First-principles data

At the HSE06+D3(BJ) level, trigonal Ga3 In1 Se8 Tl4 (#156) (+1% biaxial strain in the (0001) plane) shows a calculated lowest direct band-gap energy E_dir of 0.316 eV.

According to r²SCAN, tetragonal Br4 Cu1 Ga1 (#82) has a calculated lowest direct band-gap energy E_dir of 2.120 eV.

According to AM05, rhombohedral Cs1 La1 S1 Te1 (#160) (-3.6% biaxial strain in the (0001) plane) has a calculated lowest direct band-gap energy E_dir of 1.782 eV.

According to TPSSh, wurtzite-stannite Cu2HgGeS4 (Pmn21) has a calculated lowest direct band-gap energy E_dir of 0.927 eV. Experimentally, it has a band gap of 1.6 eV (high-temperature orthorhombic).

At the SCAN level, trigonal Ag1 Sc1 Se2 (#156) shows a calculated lowest direct band-gap energy E_dir of 1.779 eV.

According to evGW0@r2SCAN, α-cristobalite GeO2 (P41212) (-1.6% uniaxial strain along [110]) has a calculated lowest direct band-gap energy E_dir of 6.711 eV. In experiments on unstrained GeO2 (rutile, P42/mnm), the band gap is 4.68 eV (10 K, optical absorption).

According to MN15, monoclinic Cl2 Ni1 (#14) has a calculated lowest direct band-gap energy E_dir of 5.054 eV. In experiments on Cl2 Ni1 (R-3m), the band gap is 4.7 eV (single crystal, 100 K, photoconductivity).

According to r²SCAN, tetragonal Cd1 Hg1 Mg2 Te4 (#82) (-3% biaxial strain in the (001) plane) has a calculated lowest direct band-gap energy E_dir of 1.573 eV.